Relaxed structures from a DFT study of interstitial Pd in GeSe2 (I-42d)

They can include metastable forms and reference structures, such as a clean host or a free molecule. Learned potentials proposed many of the starting structures, and made any amorphous part.

A periodic cell (Ge32PdSe64), relaxed in r2SCAN+rVV10:
97
Lattice="0 -11.5864 -9.6418 -11.5864 0 -9.6418 11.5864 0 -9.6418" pbc="T T T"
Ge 0.003 -8.703 -26.515
Se -1.445 -10.134 -25.302
Se -4.338 -10.12 -22.878
Se 1.459 -10.133 -22.906
Se -1.462 -7.228 -22.938
Ge -2.899 -11.564 -21.669
Ge 2.905 -11.572 -21.7
Ge 2.889 -5.806 -21.7
Se -1.352 -4.288 -20.669
Se -7.283 -10.147 -20.478
Se -1.446 -10.123 -20.477
Se 4.341 -10.138 -20.478
Se -4.282 -7.171 -20.466
Se 1.453 -7.241 -20.48
Ge -5.816 -11.574 -19.284
Ge 0.011 -11.563 -19.286
Ge -5.757 -5.762 -19.256
Ge -0.014 -5.771 -19.321
Ge 5.784 -5.816 -19.285
Ge -0.036 -0.029 -19.257
Se -10.162 -10.155 -18.09
Se 7.249 -10.18 -18.087
Se -4.368 -10.117 -18.099
Se 1.439 -10.104 -18.082
Se 4.356 -7.272 -18.078
Se -7.217 -7.22 -18.086
Se -1.452 -7.195 -18.084
Se 1.384 -4.285 -18.108
Se -4.288 -4.424 -17.901
Se -1.506 -1.361 -17.897
Ge -5.795 -8.676 -16.873
Ge 5.794 -8.734 -16.885
Ge 0.002 -8.646 -16.886
Ge -5.753 -2.885 -16.811
Ge -0.041 -2.906 -16.812
Se -7.248 -10.124 -15.688
Se -1.45 -10.098 -15.708
Se 4.335 -10.147 -15.663
Se -10.134 -7.255 -15.684
Se 7.243 -7.282 -15.703
Se -4.35 -7.246 -15.657
Se 1.457 -7.232 -15.659
Se 4.332 -4.335 -15.681
Se -1.456 -4.352 -15.583
Se -7.23 -4.323 -15.633
Se 1.435 -1.469 -15.631
Se -4.34 -1.439 -15.579
Ge -8.689 -8.689 -14.472
Ge -2.892 -8.684 -14.468
Ge 2.898 -8.69 -14.461
Ge 8.689 -8.695 -14.466
Ge -8.697 -2.898 -14.451
Ge 2.906 -2.894 -14.453
Ge -2.897 -2.896 -14.392
Se -4.328 -10.146 -13.294
Se 1.439 -10.127 -13.26
Se -7.252 -7.242 -13.267
Se 4.355 -7.249 -13.262
Se -10.136 -4.358 -13.265
Se 7.239 -4.339 -13.345
Se 4.343 -1.43 -13.27
Se -1.454 -7.255 -13.24
Se -4.338 -4.35 -13.203
Se 1.493 -4.339 -13.213
Se -7.285 -1.45 -13.215
Se -1.455 -1.44 -13.206
Ge 8.691 -5.75 -12.116
Ge -2.894 -5.816 -12.028
Ge 2.945 -5.791 -12.033
Se 7.149 -1.504 -11.027
Se -1.511 -10.206 -10.824
Se -4.35 -7.257 -10.839
Se 1.487 -7.232 -10.84
Se -7.259 -4.373 -10.836
Se -1.441 -4.374 -10.834
Se 4.395 -4.329 -10.844
Se -10.19 -1.463 -10.847
Se -4.354 -1.419 -10.837
Se 1.464 -1.419 -10.84
Pd 8.696 -2.896 -9.665
Ge 5.811 -0.02 -9.68
Ge 0.024 -5.806 -9.641
Se -1.425 -7.259 -8.453
Se -4.372 -4.352 -8.452
Se 1.461 -4.345 -8.451
Se 4.411 -1.502 -8.463
Se -7.254 -1.445 -8.449
Se -1.42 -1.437 -8.448
Ge -5.814 -2.901 -7.256
Ge 0.021 -2.893 -7.256
Se -1.443 -4.339 -6.085
Se -4.352 -1.455 -6.081
Se 1.46 -1.458 -6.037
Ge -2.896 -2.896 -4.896
Se -1.444 -1.45 -3.708
Ge -2.896 -0.042 -2.475
Ge 2.849 -0.002 -2.391

A periodic cell (Ge16PdSe32), relaxed in r2SCAN+rVV10:
49
Lattice="-11.5864 0 0 0 -11.5864 0 -5.7932 -5.7932 9.6418" pbc="T T T"
Ge -11.57 -0.133 0.192
Se -10.141 -9.814 0.986
Se -7.117 -1.495 1.075
Se -4.285 -10.075 1.176
Se -7.205 -7.221 1.152
Se -1.512 -7.183 1.218
Se -4.316 -4.353 1.176
Se -10.271 -4.289 1.186
Se -1.634 -1.489 1.249
Pd -9.522 -12.344 1.366
Ge -11.581 -8.583 2.4
Ge -5.754 -8.645 2.37
Ge -11.781 -2.95 2.436
Ge -5.758 -2.938 2.413
Se -7.229 -10.088 3.537
Se -7.328 -4.334 3.508
Se -10.308 -13.06 3.641
Se -12.979 -10.096 3.587
Se -4.31 -7.22 3.596
Se -4.392 -13.088 3.695
Se -10.143 -7.163 3.651
Se -13.12 -4.415 3.717
Ge -14.448 -8.671 4.789
Ge -8.658 -8.637 4.765
Ge -8.699 -2.881 4.779
Ge -2.959 -2.951 4.91
Se -7.252 -12.995 5.937
Se -10.112 -10.097 5.944
Se -4.332 -10.113 5.954
Se -13.03 -7.229 6.019
Se -7.194 -7.223 5.982
Se -13.086 -13.058 6.054
Se -4.4 -4.378 6.133
Se -10.085 -4.317 6.055
Ge -8.7 -11.562 7.156
Ge -14.508 -11.549 7.21
Ge -8.614 -5.781 7.217
Ge -14.499 -5.841 7.268
Se -10.126 -7.206 8.35
Se -13.059 -15.942 8.441
Se -15.948 -12.979 8.43
Se -10.152 -12.999 8.354
Se -13.043 -10.118 8.404
Se -7.254 -10.134 8.36
Se -7.119 -16.041 8.487
Se -15.842 -7.347 8.544
Ge -11.495 -17.31 9.591
Ge -11.571 -11.555 9.589
Ge -5.862 -11.575 9.621

A periodic cell (Ge16PdSe32), relaxed in r2SCAN+rVV10:
49
Lattice="-11.5864 0 0 0 -11.5864 0 -5.7932 -5.7932 9.6418" pbc="T T T"
Ge -11.569 -11.596 0.031
Se -7.248 -7.24 1.12
Se -10.198 -4.371 1.102
Se -4.381 -4.335 1.119
Se -4.393 -10.13 1.215
Se -1.355 -7.377 1.225
Se -1.465 -1.45 1.204
Se -7.278 -1.441 1.183
Se -10.057 -10.22 1.266
Ge -11.678 -3.009 2.35
Ge -5.803 -8.624 2.392
Ge -5.83 -2.918 2.351
Ge -11.471 -8.705 2.596
Se -10.086 -13.208 3.467
Se -13.326 -10.104 3.455
Se -4.37 -13.086 3.566
Se -7.326 -10.009 3.568
Se -4.416 -7.177 3.642
Se -13.113 -4.426 3.584
Se -7.223 -4.392 3.583
Pd -10.7 -10.77 3.689
Se -10.129 -7.049 3.651
Ge -3.012 -8.677 4.834
Ge -8.674 -8.509 4.819
Ge -8.653 -2.966 4.821
Ge -2.942 -2.944 4.783
Se -13.08 -13.053 5.941
Se -7.267 -12.961 5.901
Se -4.437 -10.149 6.042
Se -10.14 -9.995 6.023
Se -13.077 -7.294 6.02
Se -4.375 -4.38 6.01
Se -7.203 -7.175 6.106
Se -10.115 -4.311 6.093
Ge -14.537 -11.621 7.16
Ge -8.719 -11.587 7.169
Ge -14.509 -5.826 7.206
Ge -8.666 -5.752 7.3
Se -10.187 -13.03 8.335
Se -13.075 -15.952 8.392
Se -15.95 -13.091 8.37
Se -13.083 -10.176 8.357
Se -7.279 -10.204 8.44
Se -15.963 -7.25 8.415
Se -7.239 -15.907 8.534
Se -10.148 -7.198 8.454
Ge -11.627 -17.357 9.641
Ge -5.818 -11.679 9.602
Ge -11.612 -11.583 9.567

A periodic cell (Ge16PdSe32, charge +1, net moment 1 μB), relaxed in r2SCAN+rVV10 with forces of up to 0.11 eV/Å left:
49
Lattice="-11.5864 0 0 0 -11.5864 0 -5.7932 -5.7932 9.6418" pbc="T T T"
Ge -11.589 -5.78 0.024
Ge -11.55 -0.049 0.012
Ge -5.738 -11.61 0.054
Ge -5.762 -5.792 0.09
Se -10.052 -10.165 1.105
Se -4.303 -10.145 1.248
Se -1.428 -7.301 1.163
Se -1.409 -1.467 1.23
Se -7.223 -7.258 1.266
Se -10.137 -4.393 1.278
Se -4.324 -4.363 1.312
Se -7.191 -1.441 1.262
Ge -11.524 -8.752 2.306
Ge -5.804 -8.752 2.429
Ge -11.554 -2.899 2.461
Ge -5.768 -2.887 2.486
Se -12.949 -10.233 3.482
Se -10.101 -13.036 3.638
Se -10.117 -7.328 3.553
Se -4.304 -13.052 3.703
Se -7.188 -10.201 3.685
Se -4.324 -7.325 3.731
Se -12.996 -4.341 3.654
Se -7.217 -4.323 3.682
Ge -8.721 -8.782 4.797
Ge -14.238 -8.739 4.765
Ge -14.44 -14.506 4.883
Ge -8.681 -14.47 4.877
Se -7.41 -7.041 5.799
Se -4.207 -10.12 5.945
Se -12.828 -7.285 5.994
Se -13.006 -13.054 6.101
Se -7.24 -13.033 6.092
Se -10.137 -10.149 6.092
Se -4.258 -4.459 6.075
Se -10.176 -4.262 6.103
Pd -4.958 -7.598 6.177
Ge -14.352 -5.925 7.207
Ge -14.419 -11.586 7.315
Ge -8.685 -11.591 7.292
Ge -8.752 -5.735 7.285
Se -12.972 -16.012 8.441
Se -7.136 -15.988 8.388
Se -7.217 -10.124 8.441
Se -15.917 -13.005 8.457
Se -10.12 -13.023 8.516
Se -12.991 -10.136 8.521
Se -15.808 -7.355 8.541
Se -10.046 -7.259 8.535

A periodic cell (Ge16PdSe32, charge +1, net moment 1 μB), relaxed in r2SCAN+rVV10 with forces of up to 0.13 eV/Å left:
49
Lattice="-11.5864 0 0 0 -11.5864 0 -5.7932 -5.7932 9.6418" pbc="T T T"
Ge -11.575 -11.603 0.037
Ge -5.86 -11.455 0.004
Ge -11.574 -5.854 0.002
Ge -5.739 -5.923 0.041
Se -4.377 -4.317 1.133
Se -10.116 -10.185 1.242
Se -4.361 -10.11 1.249
Se -1.42 -7.293 1.226
Se -10.107 -4.386 1.153
Se -1.423 -1.512 1.166
Se -7.243 -7.249 1.285
Se -7.315 -1.35 1.274
Ge -11.57 -8.732 2.432
Ge -11.565 -2.966 2.368
Ge -5.829 -2.934 2.383
Ge -5.794 -8.69 2.481
Se -4.368 -13.039 3.511
Se -13.065 -4.385 3.535
Se -10.165 -13.112 3.626
Se -13.029 -10.174 3.629
Se -10.109 -7.31 3.638
Se -7.266 -4.371 3.588
Se -7.188 -10.165 3.696
Se -4.34 -7.247 3.671
Ge -2.912 -2.899 4.703
Ge -2.914 -8.747 4.81
Ge -8.696 -2.938 4.831
Ge -8.689 -8.754 4.872
Se -13.065 -13.053 5.919
Se -4.354 -4.332 5.913
Se -7.244 -13.082 6.018
Se -10.149 -4.393 6.007
Se -10.14 -10.19 6.065
Se -4.359 -10.142 6.061
Se -13.039 -7.27 6.053
Se -7.275 -7.294 6.099
Ge -14.543 -11.692 7.169
Ge -8.688 -11.655 7.246
Ge -8.717 -5.813 7.249
Ge -14.448 -5.655 7.191
Se -12.929 -10.359 8.316
Se -15.918 -7.199 8.31
Se -13.051 -15.769 8.415
Se -15.945 -13.11 8.432
Se -7.24 -10.216 8.449
Se -7.239 -15.979 8.454
Se -10.073 -13.134 8.478
Pd -13.353 -7.808 8.515
Se -10.249 -7.191 8.491

A periodic cell (Ge16PdSe32, charge +1, net moment 1 μB), relaxed in r2SCAN+rVV10 with forces of up to 0.11 eV/Å left:
49
Lattice="-11.5864 0 0 0 -11.5864 0 -5.7932 -5.7932 9.6418" pbc="T T T"
Ge -11.559 -5.823 0.005
Ge -5.778 -5.794 0.002
Ge -11.569 -0.004 0.009
Ge -5.748 -0.016 0.016
Se -4.301 -10.176 1.244
Se -10.125 -10.136 1.206
Se -7.197 -7.368 1.178
Se -1.43 -7.217 1.245
Se -4.323 -4.407 1.242
Se -10.133 -4.244 1.155
Se -7.197 -1.461 1.222
Se -1.428 -1.416 1.247
Ge -11.619 -8.744 2.39
Ge -5.711 -2.867 2.393
Ge -5.729 -8.759 2.487
Pd -8.653 -5.813 2.478
Ge -11.599 -2.866 2.467
Se -10.064 -13.058 3.618
Se -4.29 -13.037 3.634
Se -7.264 -10.165 3.622
Se -13.039 -10.146 3.648
Se -13.01 -4.344 3.65
Se -10.242 -7.296 3.729
Se -4.328 -7.263 3.659
Se -7.069 -4.327 3.735
Ge -14.45 -14.483 4.859
Ge -8.671 -14.495 4.874
Ge -14.462 -8.694 4.872
Ge -8.66 -8.72 4.869
Se -4.319 -10.158 6.047
Se -7.231 -7.256 6.046
Se -10.103 -4.392 6.033
Se -7.225 -13.062 6.081
Se -13.001 -13.037 6.051
Se -10.111 -10.161 6.065
Se -13.011 -7.257 6.071
Se -4.305 -4.333 6.073
Ge -14.461 -11.603 7.245
Ge -8.669 -11.604 7.267
Ge -14.455 -5.795 7.26
Ge -8.662 -5.817 7.273
Se -7.22 -15.936 8.449
Se -12.989 -15.956 8.458
Se -15.887 -13.052 8.47
Se -10.126 -13.044 8.461
Se -7.207 -10.163 8.46
Se -13.041 -10.15 8.473
Se -10.12 -7.267 8.452
Se -15.908 -7.235 8.456

A periodic cell (Ge32PdSe64, charge +1, net moment 1 μB), relaxed in r2SCAN+rVV10:
97
Lattice="0 -11.5864 -9.6418 -11.5864 0 -9.6418 11.5864 0 -9.6418" pbc="T T T"
Se -1.473 -10.155 -25.322
Ge 2.912 -8.706 -24.085
Se -4.345 -10.151 -22.903
Se 1.453 -10.141 -22.898
Se -1.47 -7.262 -22.899
Ge -8.683 -11.585 -21.689
Ge -2.894 -5.799 -21.695
Ge 2.895 -5.796 -21.684
Se -7.216 -10.16 -20.488
Se -1.458 -10.138 -20.49
Se 4.325 -10.145 -20.488
Se -4.346 -7.241 -20.492
Se 1.443 -7.239 -20.499
Se -1.448 -4.361 -20.494
Ge -0.013 -11.572 -19.277
Ge 5.797 -11.574 -19.307
Ge 0.001 -5.796 -19.285
Se -4.313 -10.177 -18.063
Se -10.145 -10.132 -18.114
Se 1.436 -10.143 -18.07
Se 7.229 -10.136 -18.092
Se -7.195 -7.364 -18.142
Se -1.435 -7.245 -18.079
Se 4.352 -7.241 -18.084
Se -4.34 -4.382 -18.061
Se 1.442 -4.345 -18.09
Se -1.433 -1.449 -18.086
Ge 0.004 -8.685 -16.866
Ge 5.79 -8.691 -16.882
Ge 11.536 -8.744 -16.925
Ge 0.004 -2.901 -16.882
Ge 5.79 -2.905 -16.865
Ge -5.73 -8.749 -16.823
Se -7.274 -10.144 -15.689
Se -1.442 -10.123 -15.655
Se 4.348 -10.131 -15.672
Se 7.245 -7.255 -15.681
Se 1.453 -7.248 -15.663
Se -1.454 -4.337 -15.684
Se 4.341 -4.344 -15.666
Se 1.444 -1.464 -15.666
Se -4.322 -1.435 -15.676
Se -10.259 -7.286 -15.595
Se -4.348 -7.254 -15.633
Se -7.122 -4.306 -15.597
Ge 2.903 -8.691 -14.466
Ge 8.674 -8.703 -14.469
Ge -2.878 -2.889 -14.471
Ge 2.894 -2.903 -14.463
Ge -2.877 -8.691 -14.438
Ge -8.703 -2.887 -14.438
Ge 8.671 -2.896 -14.442
Se -7.248 -7.222 -13.279
Se -1.446 -7.224 -13.255
Se 4.343 -7.246 -13.254
Se -10.134 -4.365 -13.274
Se 7.243 -4.362 -13.255
Se -4.321 -4.324 -13.252
Se 4.329 -1.456 -13.251
Se -7.244 -1.448 -13.258
Se -1.447 -1.435 -13.269
Se -4.33 -10.129 -13.245
Se 1.469 -10.133 -13.248
Se 1.453 -4.344 -13.248
Ge -2.897 -5.791 -12.051
Ge 2.9 -5.796 -12.063
Ge -2.894 -0.001 -12.055
Ge 2.892 -0.009 -12.049
Se -1.439 -10.15 -10.856
Se -4.348 -7.229 -10.854
Se -7.24 -4.352 -10.854
Se -4.333 -1.451 -10.851
Se 1.422 -1.433 -10.85
Se 7.235 -1.439 -10.861
Se 1.474 -7.239 -10.827
Se 4.323 -4.353 -10.825
Se -1.449 -4.346 -10.845
Se -10.121 -1.448 -10.848
Ge -0.007 -5.807 -9.666
Ge 5.805 -5.783 -9.663
Ge -5.794 -5.793 -9.642
Ge -5.774 -0.019 -9.635
Se 1.406 -4.226 -8.501
Se 4.357 -1.454 -8.47
Se -1.449 -7.205 -8.421
Se -4.357 -4.343 -8.44
Se -7.226 -1.444 -8.425
Se -1.473 -1.412 -8.417
Ge 5.845 -2.847 -7.281
Pd 2.897 -5.797 -7.234
Ge -0.059 -2.845 -7.179
Se -1.45 -4.337 -5.995
Se -4.354 -1.464 -6.013
Se 1.481 -1.448 -6.041
Se -1.461 -1.456 -3.61
Ge -2.894 -0.001 -2.41
Ge 0.001 -0.015 -0.021

A periodic cell (Ge16PdSe32), relaxed in r2SCAN+rVV10:
49
Lattice="-11.5864 0 0 0 -11.5864 0 -5.7932 -5.7932 9.6418" pbc="T T T"
Ge -5.755 -6.053 0.114
Ge -0.146 -5.744 0.129
Pd -3.897 -3.149 0.29
Se -10.197 -10.166 1.228
Se -4.375 -10.15 1.154
Se -7.31 -7.463 1.221
Se -1.484 -1.451 1.211
Se -7.263 -1.26 1.204
Se -1.526 -7.268 1.32
Se -10.214 -4.333 1.262
Se -4.247 -5.076 1.671
Ge -5.515 -2.671 2.049
Ge -5.873 -8.862 2.462
Ge -11.634 -8.735 2.459
Ge -11.614 -2.847 2.466
Se -7.001 -4.14 3.348
Se -10.14 -13.008 3.64
Se -4.325 -12.867 3.621
Se -13.074 -10.204 3.649
Se -10.153 -7.308 3.636
Se -7.323 -10.277 3.688
Se -13.083 -4.244 3.687
Se -4.487 -7.43 3.759
Ge -8.54 -2.876 4.657
Ge -2.994 -14.374 4.833
Ge -14.51 -8.791 4.898
Ge -8.705 -8.745 4.851
Se -10.001 -4.388 5.815
Se -4.416 -4.356 5.923
Se -7.237 -13.029 6.049
Se -7.219 -7.317 6.045
Se -13.105 -7.249 6.008
Se -10.182 -10.144 6.07
Se -13.115 -13.053 6.152
Se -4.321 -10.172 6.211
Ge -8.66 -5.809 7.148
Ge -8.786 -11.674 7.23
Ge -14.545 -5.752 7.167
Ge -14.479 -11.601 7.436
Se -13.065 -15.841 8.254
Se -10.213 -13.199 8.312
Se -10.32 -7.192 8.269
Se -15.948 -7.196 8.427
Se -7.319 -15.958 8.459
Se -7.471 -10.131 8.524
Se -16.048 -12.974 8.582
Se -12.93 -10.243 8.655
Ge -11.698 -17.26 9.551
Ge -5.833 -5.792 9.637

A periodic cell (Ge16PdSe32, charge +2), relaxed in HSE06:
49
Lattice="-11.5864 0 0 0 -11.5864 0 -5.7932 -5.7932 9.6418" pbc="T T T"
Ge -5.885 -11.494 0.091
Ge -11.489 -5.885 0.146
Se -1.365 -1.364 1.143
Se -10.144 -10.158 1.232
Se -4.387 -10.113 1.247
Se -7.257 -7.226 1.233
Se -4.409 -4.438 1.162
Se -10.086 -4.319 1.207
Se -7.267 -1.477 1.176
Se -1.416 -7.265 1.283
Ge -5.82 -8.666 2.446
Ge -11.551 -2.922 2.407
Ge -5.789 -2.836 2.401
Ge -11.586 -8.739 2.469
Se -4.289 -13.018 3.539
Se -13.061 -4.317 3.548
Se -10.129 -13.04 3.594
Se -7.248 -10.116 3.639
Se -10.137 -7.288 3.641
Se -4.362 -7.258 3.65
Se -7.172 -4.293 3.633
Se -13.044 -10.159 3.656
Ge -8.682 -14.47 4.809
Ge -2.92 -8.709 4.834
Ge -2.891 -2.881 4.791
Ge -8.688 -8.698 4.853
Se -13.055 -13.035 6.01
Se -7.26 -13.024 6.038
Se -4.365 -10.164 6.021
Se -13.042 -7.253 5.991
Se -10.111 -4.375 5.971
Se -4.318 -4.337 5.975
Se -10.132 -10.104 6.104
Se -7.239 -7.285 6.087
Ge -14.515 -11.614 7.202
Ge -8.726 -11.61 7.235
Ge -14.454 -5.77 7.164
Ge -8.655 -5.772 7.2
Se -13.028 -15.914 8.388
Se -7.279 -15.891 8.422
Se -15.931 -13.056 8.448
Se -13.056 -10.181 8.383
Se -15.912 -7.185 8.371
Se -10.1 -13.061 8.467
Se -7.126 -10.233 8.489
Se -10.234 -7.144 8.46
Ge -5.725 -17.281 9.516
Ge -11.667 -11.667 9.545
Pd -8.673 -8.695 9.598

A periodic cell (Ge16PdSe32, charge +1, net moment 1 μB), relaxed in HSE06:
49
Lattice="-11.5864 0 0 0 -11.5864 0 -5.7932 -5.7932 9.6418" pbc="T T T"
Ge -5.847 -11.532 0.024
Ge -11.53 -5.843 0.058
Se -10.155 -10.125 1.206
Se -4.376 -10.138 1.213
Se -7.237 -7.266 1.206
Se -1.42 -7.244 1.234
Se -10.138 -4.312 1.192
Se -7.222 -1.484 1.17
Se -4.39 -4.462 1.287
Se -1.393 -1.342 1.269
Ge -11.588 -8.702 2.437
Ge -5.805 -8.697 2.425
Ge -11.568 -2.902 2.427
Ge -5.786 -2.868 2.424
Se -10.125 -13.042 3.605
Se -4.312 -13.031 3.585
Se -13.03 -10.124 3.643
Se -7.248 -10.129 3.623
Se -10.135 -7.269 3.623
Se -4.359 -7.276 3.632
Se -13.045 -4.315 3.596
Se -7.218 -4.308 3.622
Ge -14.479 -14.47 4.817
Ge -8.688 -8.696 4.821
Ge -2.906 -8.698 4.831
Ge -8.688 -2.89 4.809
Se -13.044 -13.038 6.022
Se -7.26 -13.043 6.024
Se -4.324 -10.16 6.027
Se -7.249 -7.265 6.038
Se -13.062 -7.238 6.014
Se -10.115 -4.353 5.992
Se -4.329 -4.337 5.997
Se -10.118 -10.123 6.054
Ge -14.479 -11.601 7.226
Ge -8.7 -11.602 7.214
Ge -14.486 -5.778 7.202
Ge -8.675 -5.783 7.189
Se -10.259 -7.171 8.342
Se -13.067 -15.921 8.424
Se -7.28 -15.934 8.436
Se -13.029 -10.169 8.422
Se -7.112 -10.206 8.361
Se -15.936 -7.2 8.41
Se -15.891 -13.04 8.464
Se -10.093 -13.022 8.471
Ge -5.764 -17.325 9.589
Ge -11.625 -11.632 9.611
Pd -8.681 -8.693 9.604

A periodic cell (Ge16PdSe32), relaxed in HSE06:
49
Lattice="-11.5864 0 0 0 -11.5864 0 -5.7932 -5.7932 9.6418" pbc="T T T"
Ge -0.113 -11.485 0.005
Ge -11.538 -5.772 0.089
Ge -5.852 -5.827 0.084
Se -7.203 -1.426 1.015
Se -4.436 -10.124 1.06
Se -10.143 -10.171 1.207
Se -10.128 -4.263 1.214
Se -1.49 -1.436 1.161
Se -7.314 -7.25 1.276
Se -4.419 -4.352 1.258
Se -1.3 -7.222 1.39
Ge -5.811 -2.787 2.342
Ge -5.897 -8.802 2.377
Ge -11.603 -2.823 2.384
Ge -11.437 -8.708 2.568
Se -10.208 -12.906 3.549
Se -4.409 -7.372 3.539
Se -7.38 -4.133 3.475
Se -4.369 -12.974 3.586
Se -7.249 -10.281 3.587
Se -13.036 -10.156 3.572
Se -13.049 -4.262 3.579
Se -9.909 -7.448 3.877
Ge -2.933 -14.438 4.775
Ge -8.767 -14.31 4.782
Ge -2.929 -8.752 4.752
Ge -8.415 -8.897 5.167
Se -7.18 -6.516 5.554
Se -4.413 -4.329 5.888
Se -13.085 -13.043 6.037
Se -4.344 -10.177 6.007
Se -13.142 -7.264 5.96
Se -10.195 -4.117 6.023
Se -7.285 -13.013 6.079
Se -10.146 -10.292 6.06
Pd -6.788 -8.432 6.914
Ge -14.64 -5.844 7.094
Ge -8.656 -5.538 7.121
Ge -8.789 -11.686 7.326
Ge -14.498 -11.598 7.252
Se -10.059 -7.126 8.202
Se -13.179 -16.015 8.313
Se -16.199 -7.208 8.328
Se -15.977 -13.001 8.444
Se -13.043 -10.188 8.461
Se -7.348 -15.768 8.567
Se -10.138 -13.086 8.644
Se -7.376 -10.202 8.582
Ge -11.587 -5.786 9.436

A periodic cell (Ge16PdSe32, charge +4), relaxed in HSE06 with forces of up to 0.11 eV/Å left:
49
Lattice="-11.5864 0 0 0 -11.5864 0 -5.7932 -5.7932 9.6418" pbc="T T T"
Ge -6.161 -5.914 0.001
Ge -11.476 -5.535 0.346
Se -1.35 -1.873 1.032
Se -4.386 -10.145 1.118
Se -7.464 -7.478 1.119
Se -7.113 -1.603 1.064
Se -10.197 -10.265 1.322
Se -1.401 -7.085 1.317
Se -4.371 -4.864 1.294
Se -9.926 -4.334 1.644
Ge -5.877 -8.79 2.327
Ge -5.571 -2.888 2.268
Ge -11.614 -8.705 2.447
Ge -11.545 -3.048 2.725
Se -4.149 -13.055 3.475
Se -6.932 -4.459 3.457
Se -13.095 -10.162 3.555
Se -7.286 -10.229 3.585
Se -4.48 -7.346 3.561
Se -9.895 -13.124 3.725
Se -10.196 -7.331 3.762
Se -13.024 -4.407 3.874
Ge -3.018 -8.763 4.755
Ge -8.54 -8.655 4.776
Ge -8.323 -3.169 4.8
Ge -14.537 -14.49 4.925
Se -13.157 -7.325 5.942
Se -7.364 -12.984 6.023
Se -4.462 -10.191 5.955
Se -7.134 -7.181 5.966
Se -9.97 -4.352 5.976
Ge -9.6 -12.245 6.058
Se -4.407 -4.324 6.092
Se -13.155 -13.037 6.173
Se -9.839 -9.936 6.439
Ge -14.618 -11.516 7.243
Ge -8.627 -5.857 7.225
Ge -14.499 -5.816 7.167
Se -13.001 -15.989 8.304
Se -10.125 -12.775 8.366
Se -10.127 -7.257 8.376
Se -7.301 -15.996 8.55
Se -16.197 -12.776 8.488
Se -13.154 -10.101 8.456
Se -15.857 -7.258 8.456
Pd -9.057 -10.606 8.709
Se -6.982 -9.347 8.972
Ge -11.585 -5.798 9.541
Ge -17.307 -5.796 9.562

A periodic cell (Ge16PdSe32, charge +3, net moment 1 μB), relaxed in HSE06:
49
Lattice="-11.5864 0 0 0 -11.5864 0 -5.7932 -5.7932 9.6418" pbc="T T T"
Ge -6.118 -5.894 0.059
Ge -11.206 -5.579 0.298
Se -1.235 -2.009 0.923
Se -7.212 -1.482 1.135
Se -10.201 -10.341 1.229
Se -4.448 -10.131 1.16
Se -7.485 -7.409 1.18
Se -1.263 -7.024 1.237
Se -4.579 -4.663 1.431
Se -9.724 -4.368 1.618
Ge -11.61 -8.801 2.363
Ge -5.927 -8.755 2.371
Ge -5.737 -2.735 2.439
Ge -11.356 -3.068 2.659
Se -4.095 -12.972 3.437
Se -13.163 -10.18 3.464
Se -4.48 -7.294 3.547
Se -7.314 -10.208 3.615
Se -10.204 -7.352 3.584
Se -10.126 -12.986 3.734
Se -12.983 -4.4 3.695
Se -7.052 -4.179 3.765
Ge -2.997 -8.725 4.709
Ge -14.428 -14.459 4.801
Ge -8.701 -8.712 4.775
Ge -8.643 -14.43 4.904
Se -4.39 -10.187 5.938
Se -13.102 -7.321 5.883
Se -13.044 -12.998 6.039
Se -10.302 -10.008 5.989
Se -7.279 -7.253 5.976
Se -4.306 -4.299 5.968
Se -10.102 -4.29 6.057
Se -7.327 -12.923 6.174
Ge -9.042 -11.619 7.047
Ge -14.438 -5.789 7.089
Ge -14.507 -11.545 7.169
Ge -8.726 -5.842 7.196
Se -13.022 -15.979 8.333
Se -15.855 -7.272 8.269
Se -16.053 -12.854 8.405
Se -13.086 -10.127 8.422
Se -10.167 -7.272 8.39
Se -7.295 -16.046 8.493
Se -10.163 -12.993 8.639
Se -6.83 -9.558 8.931
Pd -8.616 -11.14 9.356
Ge -5.724 -5.885 9.457
Ge -11.603 -5.808 9.561

A periodic cell (Ge16PdSe32, charge +2), relaxed in DD-RSH-CAM:
49
Lattice="-11.5864 0 0 0 -11.5864 0 -5.7932 -5.7932 9.6418" pbc="T T T"
Ge -5.888 -11.49 0.092
Ge -11.484 -5.89 0.147
Se -1.352 -1.368 1.133
Se -10.148 -10.158 1.235
Se -7.252 -7.227 1.233
Se -4.426 -4.435 1.156
Se -10.094 -4.321 1.211
Se -7.262 -1.474 1.176
Se -4.397 -10.113 1.252
Se -1.41 -7.265 1.286
Ge -11.549 -2.919 2.409
Ge -5.793 -2.837 2.402
Ge -11.585 -8.739 2.471
Ge -5.82 -8.663 2.453
Se -4.289 -13.025 3.534
Se -13.059 -4.315 3.542
Se -10.129 -13.042 3.598
Se -7.247 -10.116 3.64
Se -10.138 -7.291 3.643
Se -4.358 -7.26 3.649
Se -7.172 -4.292 3.637
Se -13.043 -10.156 3.654
Ge -8.681 -14.47 4.809
Ge -8.688 -8.699 4.849
Ge -2.918 -8.709 4.831
Ge -2.889 -2.882 4.785
Se -13.064 -13.036 6.01
Se -7.264 -13.021 6.037
Se -4.359 -10.16 6.02
Se -13.049 -7.253 5.993
Se -10.111 -4.374 5.968
Se -4.31 -4.335 5.973
Se -10.122 -10.103 6.109
Se -7.253 -7.287 6.096
Ge -14.517 -11.611 7.201
Ge -8.726 -11.614 7.238
Ge -14.454 -5.77 7.165
Ge -8.658 -5.764 7.202
Se -13.029 -15.915 8.389
Se -7.274 -15.894 8.423
Se -15.93 -13.054 8.442
Se -13.054 -10.185 8.382
Se -15.911 -7.183 8.368
Se -10.103 -13.061 8.466
Se -7.126 -10.248 8.495
Se -10.234 -7.13 8.464
Ge -5.719 -17.279 9.514
Ge -11.669 -11.672 9.541
Pd -8.674 -8.697 9.592
